L12 Ag3Au (Pm-3m), neutral N interstitial, 32-atom cell, Au-rich | DFT (PBE) (remark: doubtful) | formation enthalpy 3.68 eV
GeSi2N4 (P21/m), (010) surface, 4.5 Å film | HSE06@PBE | electron affinity χ 4.86 eV
trigonal Bi2Mg2Eu(0001) (P-3m1, #164), 15.3 Å film | r2SCAN+D4 (remark: doubtful: it includes the strain energy of another functional's geometry) | surface energy σ 0.61 J m-2
baddeleyite-type hafnium dioxide(001), 5.2 Å film | DFT (PBEsol) | E_vac − E_VBM 7.18 eV
Sc2O3 (R-3c), (0001) surface, 9.4 Å film | DFT (PBEsol) | avg. NN distance rNN 2.018 Å | separation of the film's two opposite outermost atomic planes 7.020 Å | closest atom–atom distance 1.941 Å
KMgSb (P63mc), (10-10) surface, 4.2 Å film | PBE+D3(BJ) | E_vac − E_VBM 3.47 eV
orthorhombic Mg3CdSeTe3 (Pmm2, #25), point defect In_Mg (next to 1 Se and 3 Te), 1 in 12 | DFT (PBEsol) (remark: doubtful) | substitution energy 1.93 eV
monoclinic Bi3Li2NaS6 (C2/m, #12) | DFT (PBE) | polycrystalline shear modulus in the Voigt-Reuss-Hill approximation 22.33 GPa | VRH Young's modulus 56.62 GPa | ω_max(Γ) of the simulation cell 252.3 cm-1 | VRH Poisson's ratio 0.268 | longitudinal acoustic velocity (polycrystalline average) 3.675 km/s | aggregate shear-wave velocity VS 2.070 km/s
orthorhombic Pb2O3 (dilead trioxide) (Cmcm, #63), (010) surface plane, 5.5 Å film | MACE-MPA-0 (machine-learned potential) | surface energy σ 0.30 J m-2
cubic MnS2 (manganese disulphide) (Pa-3, #205), (001) surface plane, 5.5 Å film | DFT (PBE) | avg. NN distance rNN 2.241 Å | separation of the film's two opposite outermost atomic planes 4.334 Å | closest atom–atom distance 2.232 Å
4H-gallium monoselenide, nanosheet, 1 layer | rev-vdW-DF2 | effective mass of electrons 0.15 mₑ
trigonal ZnCdSe2(11-20) (P3m1, #156), 6.2 Å film | HSE06@PBE | theoretical Eg^dir 2.840 eV [experimental value: bulk ZnCdSe2 (alloy, F-43m): band gap 2.1 eV (experimental value quoted from Adachi's 2009 compilation)]
Hg3Li, film, in (0001) orientation,, about 7 Å thick, with Cu for the outermost Hg | DFT (PBEsol) | WF 3.76 eV
rhombohedral Cd5S4Te (R3m, #160) | MACE-MPA-0 (machine-learned potential) (remark: without LO-TO splitting) | ω_max(Γ) 267 cm-1
orthorhombic ZrHfAs4(100) (Pmn21, #31), 7.3 Å film | DFT-LDA | surface energy σ 1.55 J m-2
rhombohedral AuMo (R-3m, #166) | DFT (PBE) | ρλ along the c-axis 5.040 10⁻¹⁶ Ω m² | ΔH_mix from the Im-3m end members Mo and Au 574.2 meV per atom
Li3Zn2SbO6 (C2/m), (010) surface, 4.6 Å film | PBE0@PBE | theoretical electronic band gap 4.51 eV
monoclinic SnGe3Se2Te2 (Pm, #6), point defect Te_Ge^0 (site 2 of 3), 32-atom cell | rVV10 | mean outward relaxation of the nearest neighbours around the defect 0.085 Å | largest displacement magnitude among host-lattice atoms 0.368 Å
Nb2W2SSe7 (P3m1), neutral Nb vacancy (site 1 of 2), 48-atom cell, from the pure elements | PBE+D3(BJ) | formation enthalpy 4.18 eV
MoTaGe2Si2, film, in (100) orientation,, about 8 Å thick (on the ordered crystal's own axes) | DFT (PBEsol) | DOS near EF (about ±0.2 eV) 0.596 states/eV per atom
TiHf2NbO8 (C2/m) | DFT (PBE) | a 9.621 Å | b lattice parameter 6.280 Å | cell length c 4.807 Å | crystallographic density Dx 7.156 g cm⁻³ | avg. NN distance rNN 2.032 Å | conventional-cell β 90.61 °
AlBNP (P3m1), (11-20) surface, 11.1 Å film | DFT (PBEsol) (remark: doubtful: it includes the strain energy of another functional's geometry) | surface energy σ 1.42 J m-2
fluorite-type Sn2Pt(111) (Fm-3m, #225), 3.8 Å film | DFT (PBE) | theoretical electronic band gap 0.00 eV
GaAlAs2 (Cm), (010) surface, 4.0 Å film | HSE06@PBE | E_vac − E_VBM 5.82 eV